Calculated properties

Formula; Symmetry; System; Functional; Remark; Result; measured
RbAu₂AsS₄; I222; Si(As) defect, 1 of 4 replaced; HSE; -; "computed widest gap near the Fermi level 1.948 eV; computed gap between filled and empty levels 0.000 eV"; -
dipotassium polonide; Fm-3m; neutral V(Po) defect, supercell size: 24 atoms; LDA; -; "computed widest gap near the Fermi level 0.968 eV; computed gap between filled and empty levels 0.191 eV"; -
InAl₃P₂As₂; R3m; Se(P) defect (site 3 of 4), dopant: Se, 25%; HSE; -; "computed widest gap near the Fermi level 0.852 eV; computed gap between filled and empty levels 0.000 eV"; -
Ba2UNiO6; Fm-3m; Cl substituting for O, 1 in 18; r²SCAN; -; "computed widest gap near the Fermi level 0.931 eV; computed gap between filled and empty levels 0.040 eV"; -
V3GaO8; P1; Se substituting for O (site 6 of 8), 1 in 24; HSE; doubtful: the cells may differ in a second way, such as a distortion that only some of them made, so their differences needn't come from the stated change; "computed widest gap near the Fermi level 1.435 eV; computed gap between filled and empty levels 1.435 eV; largest spin moment on one atom 0.998 μB"; -
YScN2; R-3m; neutral Y vacancy, 28-atom cell; r²SCAN; doubtful: the moment doesn't fit the electron count, so bands are partly filled on this k-mesh; "computed widest gap near the Fermi level 0.819 eV; computed gap between filled and empty levels 0.000 eV"; -
YCuS₂; P2₁2₁2₁; Sb(S) defect (site 1 of 2), 1 of 16 replaced; vdW-DF-C09; -; "computed widest gap near the Fermi level 0.443 eV; computed gap between filled and empty levels 0.000 eV"; -
α-molybdenum(IV) telluride; -; -; revPBE0; -; "computed widest gap near the Fermi level 1.861 eV; computed gap between filled and empty levels 1.861 eV"; band gap = 0.94 eV (room-temperature photoluminescence)
HfPt₂S₂Se₄; P3m1; neutral V(S) defect (next to 3 Hf), supercell size: 36 atoms; r²SCAN; -; "computed widest gap near the Fermi level 0.266 eV; computed gap between filled and empty levels 0.097 eV"; -
MgAg₂GeS₄; Pmn2₁; -; LDA; -; "computed widest gap near the Fermi level 0.914 eV; computed gap between filled and empty levels 0.914 eV"; -
K₂BaThS₄; P2/m; neutral Baᵢ defect, supercell size: 32 atoms; DD-RSH-CAM; doubtful: a hybrid seldom loses a moment, so this one has probably kept a false state from its start; "computed widest gap near the Fermi level 3.167 eV; net spin moment of the cell 0.000 μB; largest spin moment on one atom 0.002 μB"; -
alpha-germanium(II) telluride; -; Co(Ge) defect, 1 of 16 replaced; DSH; doubtful; "computed widest gap near the Fermi level 0.789 eV; computed gap between filled and empty levels 0.789 eV"; undoped GeTe (distorted rock salt, R3m): band gap = 0.6 eV
beta-zinc molybdenum oxide; -; Cu(Zn) defect, 1 of 4 replaced; r²SCAN; -; "computed widest gap near the Fermi level 0.737 eV; computed gap between filled and empty levels 0.586 eV"; ZnMoO4 (P2/c): optical gap = 3.17 eV (at an unstated temperature, by optical absorption, on a powder of microcrystals)
In2PSb; Pm; -; PBE0; -; "computed widest gap near the Fermi level 0.944 eV; computed gap between filled and empty levels 0.944 eV"; -
La₃LuO₆; Pm; -; r2SCAN+D3(BJ); -; "computed widest gap near the Fermi level 4.194 eV; computed gap between filled and empty levels 4.194 eV"; -
FeSi2; Cmce; Nb substituting for Fe (site 2 of 2), 1 in 16; r2SCANh; -; "computed widest gap near the Fermi level 1.034 eV; computed gap between filled and empty levels 1.034 eV; net spin moment of the cell 1 μB; largest spin moment on one atom 1.308 μB"; FeSi2 (β, Cmce): band gap = 0.83 eV (single crystal, indirect, p-type, extrapolated to 0 K, exciton binding energy of 12.6 meV assumed, optical absorption)